- tetragonal VErO4 (I41/amd, No. 141): rev-vdW-DF2 elastic stiffness coefficient c33 315 GPa, elastic stiffness coefficient c44 47.5 GPa, elastic stiffness coefficient c66 19.6 GPa; vs observed: C33 = 313 GPa (Brillouin scattering), C44 = 50.1 GPa (Brillouin scattering), C66 = 17.7 GPa (Brillouin scattering)
- rhombohedral BiSbTeSe2 (R3m, No. 160): r2SCAN meta-GGA lattice constant a 4.194 Å, c lattice constant 30.693 Å; vs observed: a = 4.16, c = 29.41 Å (powder XRD of crushed crystals)